Computed values

NiCr₃O₆ (Pc) / r2SCAN+U / calculated energy band gap: 0.0 eV
CaPdO₂ (C2/m) / DFT-r2SCAN / magnetic moment per atom: 0.0 μ_B/atom
MnOsIrSn (F-43m) / DFT-r2SCAN / maximum on-site magnetic moment: 3.85 μB / saturation magnetic polarisation J_s: 0.00 T / absolute DOS spin polarization at E_F: 0.00 % / energy of the lowest non-ferromagnetic order relative to the ferromagnetic state: -17 meV per magnetic atom
CaScCCl (P6₃mc) / DFT-r2SCAN / formation energy per atom: -1.2 eV atom⁻¹
witherite (BaCO₃) / DFT-r2SCAN / ρ: 4.23 g/cm³ / atomisation energy per atom: 6.06 eV atom⁻¹; vs lab value: density = 4.29 g/cm³ (witherite)
FeWO₃F₃ (R3) / r2SCAN+U+rVV10 / maximum on-site magnetic moment: 4.03 μB / saturation magnetic polarisation J_s: 0.00 T / energy of the lowest non-ferromagnetic order relative to the ferromagnetic state: -14 meV per magnetic atom
MnFe₃Sc₄O₁₂ (P31m) / r2SCAN+U / E(lowest collinear) − E(noncollinear): 12.3 meV per magnetic atom / stabilisation energy of non-collinear magnetic order at fixed crystal structure: 15.1 meV per magnetic atom / noncoplanar stabilization energy relative to the most stable coplanar or collinear spin configuration: 0.0 meV per magnetic atom / stabilisation energy of the lowest-energy order found (collinear or non-collinear) with respect to the candidate's own magnetic order: 12.3 meV per magnetic atom / ∠(S_i, S_j) for the closest spins that are neither parallel nor antiparallel: 120 deg / net magnetisation per magnetic atom with non-collinear spins allowed: 0.00 μB
LiPaUO₆ (P321) / DFT-r2SCAN / calculated minimum direct band gap: 1.95 eV
Y₂Fe₅Co₁₂ (R3̄m) / DFT-r2SCAN / magnetic moment per atom: 1.7 μ_B/atom
ZrTiO₄ (C2/c) / DFT-HSE06 / calculated minimum direct band gap: 4.86 eV; vs lab value: ZrTiO4 (alloy, Pbcn): band gap = 3.65 eV (diffuse reflectance at room temperature)
tetragonal ZrOS (P4/nmm) / r2SCAN, harmonic / frequency of the lowest-lying optic mode at the Brillouin-zone centre (r²SCAN, imaginary taken as negative): 166 cm^-1 / highest optical phonon frequency at the Gamma point calculated with r2SCAN without LO/TO splitting: 571 cm^-1 / min. cell-doubling phonon freq. (r2SCAN, imaginary as negative): 86 cm^-1 / frequency of the most unstable phonon mode from r2SCAN (negative, or 0 if all modes are stable): 0 cm^-1 / r²SCAN maximum phonon frequency ω_max: 647 cm^-1 / ⟨ω_ph⟩ (r2SCAN): 315 cm^-1
HfMnSiH (P4/nmm), (102) surface / DFT-r2SCAN / E_surf: 1.6 J/m^2